Calculated properties

- Be4 Ru1 Si1 [#216]: r²SCAN net magnetization 0.0 μB per atom
- N2 Ta1 Y1 [#194]: r²SCAN ρ 10.26 g/cc, decomposition energy (negative if stable) 24 meV per atom, cohesive energy (E$_{coh}$) 7.05 eV/atom, Fermi-level density of states 0.02 per eV per atom
- LuCu3S3 [R-3]: r2SCAN, on the structure from HSE06, of the electrons alone, at long wavelengths n (r²SCAN) 2.917, r2SCAN birefringence 0.143
- alpha-Ga$_2$O$_3$: HSE06 calculated band gap E$_g$ 4.6 eV; vs experiment: band gap = 5.1 eV (α, corundum)
- ordered Ga$_{0.5}$Al$_{0.5}$F$_2$ [#63]: r²SCAN ρ 3.29 g/cc, cohesive energy (E$_{coh}$) 4.73 eV/atom
- titanite-type CaSi$_2$O$_5$ [#15]: HSE06 volume 10 Å3/atom; vs experiment: volume = 10.00 Å³/atom (diffraction)
- Cs3 P5 Si3 [#25]: HSEsol calculated minimum direct band gap 0.94 eV, ρ 3.64 g/cc, decomposition energy (negative if stable) 111 meV per atom
- BaLa2H7 [I4/mmm]: r²SCAN ρ 4.71 g/cc, decomposition energy (negative if stable) 22 meV per atom, cohesive energy (E$_{coh}$) 3.30 eV/atom, Fermi-level density of states 0.16 per eV per atom
- O5 Pb2 Rb2 [#12]: r2SCAN+rVV10 ΔE$_f$ -1.3 eV/atom
- V2H [P42/m]: r²SCAN ΔE$_f$ -0.1 eV/atom
- B6 Li1 Y2 [#10]: r²SCAN B p-projected N(E$_F$) 0.179 per eV per atom of any kind
- beta-Mn$_2$V$_2$O$_7$: r2SCAN+U minimum of the donor d character at the valence band edge and the acceptor d character at the conduction band edge 45 %
- Mg(SO$_3$F)$_2$·2H$_2$O [#14]: r2SCAN+rVV10 calculated band gap E$_g$ 6.4 eV
- B2 Mn2 Ni1 O6 [#18]: r²SCAN ρ 4.39 g/cc, decomposition energy (negative if stable) 49 meV per atom, cohesive energy (E$_{coh}$) 5.78 eV/atom
- Li2BaPbF6 [Fm-3m]: r²SCAN calculated band gap E$_g$ 5.7 eV
- FeTc3O12 [R-3c]: r²SCAN volume 18 Å3/atom